DFT results

| Crystal | Space group | System | Functional | Remark | Result | experiment |
|---|---|---|---|---|---|---|
| cubic PbNiRuCd | F-43m | - | PBEsol | - | enthalpy of formation 0.32 eV atom⁻¹ | - |
| orthorhombic Al2GaNP2 | Imm2 | at 3 GPa | r2SCAN0 | - | calculated bandgap energy 2.27 eV | - |
| cubic Ga2MoNaF6 | Fm-3m | - | optB86b-vdW | - | maximum site-projected spin moment 2.562 μ_B | - |
| tetragonal CuRh2 | I4/mmm | - | WC+SOC | - | D(E) averaged from about 0.2 eV below to about 0.2 eV above EF 1.428 states/eV per atom; mean carrier speed at the Fermi energy 3.088 10⁵ m/s | - |
| B2 RuAl | Pm-3m | - | LDA | - | average volume per atom 12.9 Å3/atom | volume = 13.39 Å³/atom (diffraction) |
| tetragonal TiSi4C5 | I-4 | +3.6% biaxial strain in the (001) plane, other dimensions held | PBEsol | - | ε(0) 14.8 | - |
| TiMoSi4 | P4/mmm | - | r²SCAN | - | product of resistivity and electron mean free path along the c direction 22.44 10⁻¹⁶ Ω m² | - |
| tetragonal AlCr5 | P4/mmm | - | WC | doubtful | calculated bandgap energy 0.00 eV | - |